First-principles data

chalcopyrite MgSiN₂, Al dopant on a Si site (AlSi), x_Al = 12.5% by PBEsol (remark: doubtful: the moment doesn't fit the electron count, so bands are partly filled on this k-mesh) → computed largest energy gap near the Fermi level 3.390 eV, computed gap between the highest occupied and lowest unoccupied levels 0.000 eV; vs experimental value: undoped MgSiN2 (wurtzite-type superstructure, orthorhombic, Pna21): band gap 5.6 eV (powder, X-ray absorption and emission spectroscopy)
ordered Hf₀.₅Zr₀.₅N (112̄0) [P6̄m2, hexagonal], 9.4 Å thin film by vdW-DF-cx (remark: doubtful: it includes the strain energy of another functional's geometry) → specific surface energy 3.2 J/m^2
RuNiGe₂ (001) [P2₁, monoclinic], 9.5 Å thin film by PBEsol → specific surface energy 2.1 J/m^2
In₃Ga₂AlP₆ [Cm, monoclinic], Zn dopant on a Ga site (ZnGa) (site 2 of 2), 1/6 substitution by r2SCAN → unit-cell parameter a 13.37 Å, b lattice parameter 4.013 Å, c-axis lattice parameter 11.34 Å, average of the 4 shortest interatomic distances from the doping site 2.405 Å, change in average atomic volume -0.198 %
ordered Hf₀.₂₅Zr₀.₂₅Ti₀.₅Si₂ [Cm, monoclinic] by MACE-MPA-0 (machine-learned potential) → transverse acoustic velocity vT in polycrystalline form 4.396 km/s, θD^el 582.2 K
AlPO₄ (100) [I4̄, tetragonal], 10.1 Å thin film by PBEsol → average nearest-neighbor distance 1.577 Å, slab thickness between the outermost nuclei 9.251 Å, shortest interatomic distance 1.462 Å
A15 Ti₃Ir [Pm3̄n, cubic], Hf dopant on a Ti site (HfTi), x_Hf = 16.7% by r2SCAN → density of states N(E) averaged over approximately EF ± 0.4 eV 1.117 states/eV per atom
Zn₆S₅Se [P3m1, trigonal], P dopant on a S site (PS) (site 1 of 5), x_P = 6.67% by LDA (remark: doubtful) → computed largest energy gap near the Fermi level 1.444 eV
ordered Zr₀.₅Ti₀.₅N (100) [Pmmn, orthorhombic], 6.2 Å thin film by PBE → electron work function 3.5 eV
ordered W₀.₅Mo₀.₅S₁.₂₅Se₀.₇₅ [Cm, monoclinic], isolated sheet, N = 2 layers by PBE (remark: doubtful) → E_vac − E_CBM 3.7 eV
Cr, (111) surface slab, around 7 angstroms thick, outermost chromium swapped out for vanadium by PBEsol → density of states N(E) averaged over approximately EF ± 0.2 eV 1.066 states/eV per atom
Hf₃S₂Se₂Te₂, isolated sheet by r2SCAN → unit-cell parameter a 3.789 Å, b lattice parameter 19.66 Å, vertical height h between the lowest and highest atoms 3.764 Å
PdNiSi2 [Pmn21], (100) surface, 8.5 Å film by PBE (remark: doubtful: it includes the strain energy of another functional's geometry) → specific surface energy 1.5 J/m^2
RbVCl₃ [P6₃/mmc, hexagonal], S dopant on a Cl site (S_Cl), x_S = 16.7% by PBE → unit-cell parameter a 7.163 Å, c-axis lattice parameter 6.002 Å, average of the 2 shortest interatomic distances from the doping site 2.341 Å, change in average atomic volume -2.598 %
Ta₃MoSe₈ [Cm, monoclinic], P dopant on a Se site (PSe) (site 7 of 8), x_P = 12.5% by LDA → density of states N(E) averaged over approximately EF ± 0.4 eV 0.576 states/eV per atom
AlTaO₄ (100) [C2/m, monoclinic], 5.8 Å thin film by PBEsol → valence band maximum below the vacuum level 7.7 eV
MgZn3S2Se2 [P3m1] by r2SCAN (remark: doubtful: it includes the strain energy of another functional's geometry) → E_form -1.0 eV per atom
PtNiTe₂ [R3m, rhombohedral], neutral Ni antisite on the Te site (NiTe) (next to 3 Ni), simulation box of 28 atoms by PBEsol → average outward movement of the atoms coordinating the defect site -0.376 Å, maximum host-atom displacement Δr_max 0.514 Å
ZrNbB₄ [Pmmm, orthorhombic] by PET-MAD-S 1.6 (machine-learned potential) → atomic volume 10 Å³ per atom
4H-SiC (101̄0), slab thickness 10.7 Å, H-passivated by PW91 → computed band gap 2.6 eV; vs experimental value: bulk SiC (4H, P63mc): band gap 3.26 eV (300 K)
ordered WSe₁.₅Te₀.₅ [P3̄m1, trigonal], I dopant on a Se site (ISe) (site 1 of 3), 1/18 substitution by PET-OMat-S (machine-learned potential) (remark: doubtful: it includes the strain energy of another functional's geometry) → ΔE_sub 1.5 eV
ordered InP₀.₅Sb₀.₅ [R3m, rhombohedral], neutral vacancy on the In sublattice (VIn) (next to 1 P and 3 Sb), simulation box of 32 atoms by r²SCAN+rVV10 (remark: doubtful: the moment doesn't fit the electron count, so bands are partly filled on this k-mesh) → computed gap between the highest occupied and lowest unoccupied levels 0.000 eV
ordered Hf₀.₂₅Ti₀.₇₅N [Cmmm, orthorhombic] by revPBE → atomic volume 10 Å³ per atom
ordered W₀.₈Mo₀.₂ (100) [C2/m, monoclinic], 19.3 Å thin film by PBEsol → average nearest-neighbor distance 2.654 Å, slab thickness between the outermost nuclei 17.65 Å, shortest interatomic distance 2.508 Å
SnSi₂CGe₂ [Imm2, orthorhombic] by PBE → density of states N(E) averaged over approximately EF ± 0.2 eV 0.233 states/eV per atom
wurtzite ZnTe [P63mc], (10-10) surface, 14.8 Å film by SevenNet-0+D3(BJ) (machine-learned potential) → specific surface energy 0.4 J/m^2; vs experimental value: ZnTe (F-43m): surface energy 0.56 J/m² ((110) face, fracture energy, fracture experiments)
SnGeHf2O6, Zr substituting for Hf in a sheet, 1 in 6 by r2SCAN → unit-cell parameter a 5.335 Å, vertical height h between the lowest and highest atoms 4.245 Å, average of the 6 shortest interatomic distances from the doping site 2.099 Å, ΔA_atom/A_atom 0.410 %
AuAgI₂ (112̄0) [R3m, rhombohedral], 9.1 Å thin film by PBEsol (remark: doubtful: the cells may differ in a second way, such as a distortion that only some of them made, so their differences needn't come from the stated change) → average nearest-neighbor distance 2.636 Å, slab thickness between the outermost nuclei 8.424 Å, shortest interatomic distance 2.580 Å
In₂CN [R3̄m, rhombohedral], neutral vacancy on the C sublattice (VC), simulation box of 28 atoms by PW91 → density of states N(E) averaged over approximately EF ± 0.4 eV 0.322 states/eV per atom
HfNbCN [R3m], Bi substituting for Nb, 1 in 7 by PBE → density of states N(E) averaged over approximately EF ± 0.4 eV 0.294 states/eV per atom
rhombohedral Sb (0001), 3.7 Å thin film by PBEsol → valence band maximum below the vacuum level 5.1 eV
Cd2MgZnS2Se2 [Fmm2] by PBE → calculated density 4.364 g/cc, average nearest-neighbor distance 2.474 Å, unit-cell parameter a 8.294 Å, b lattice parameter 8.362 Å, c-axis lattice parameter 11.78 Å, mean bond length at the Zn site for 4-fold coordination 2.438 Å